Simulation summary

Mg3H2Cl4, slab model of the (100) surface, about 7 Å thick (on the ordered crystal's own axes), with F for the outermost Cl
functional: HSE06@PBE
calculated VBM–CBM gap: 5.95 eV

InSc2, slab model of the (10-10) surface, about 9 Å thick, with La for the outermost Sc
functional: DFT-PBEsol
calculated VBM–CBM gap: 0.00 eV

GaAlSc4N6 (C2/m, no. 12)
functional: r²SCAN0
calculated VBM–CBM gap: 2.79 eV

(110)-oriented zinc-blende cuprous chloride surface (F-43m, no. 216), 3.8 Å film
functional: DFT-HSE06
calculated VBM–CBM gap: 3.10 eV
observed: bulk CuCl (F-43m): band gap = 3.4 eV

AuPtAg (C2/c, no. 15)
functional: DFT-r2SCAN
calculated VBM–CBM gap: 0.00 eV

SnPtS4 (C2/m), sheet, 1 layer
functional: vdW-DF
calculated VBM–CBM gap: 1.22 eV

Yb4S3O (Pm-3m, no. 221)
functional: DFT-HSE06
remark: 4f levels left out
calculated VBM–CBM gap: 3.13 eV

CdHgBe2S4 (P3m1), (11-20) surface, 3.7 Å film
functional: DFT-PBEsol
calculated VBM–CBM gap: 2.40 eV

BiSeI (Pnma)
functional: GW (G₀W₀@PBE)
calculated VBM–CBM gap: 2.33 eV
observed: optical gap = 1.28 eV (optical absorption)

2H beta-gallium(II) selenide, nanosheet, 1 layer
functional: HSE06@PBE
calculated VBM–CBM gap: 2.86 eV
observed: GaSe (P63/mmc): band gap = 2.3 eV (film, 3 layers, 77 K, scanning tunnelling spectroscopy)

ordered SnS0.5Se1.5 (P2_1/m, no. 11)
functional: PBE0@PBE
calculated VBM–CBM gap: 2.01 eV

cobalt monosilicide, slab model of the (110) surface, about 10 Å thick
functional: DFT-PBE
calculated VBM–CBM gap: 0.00 eV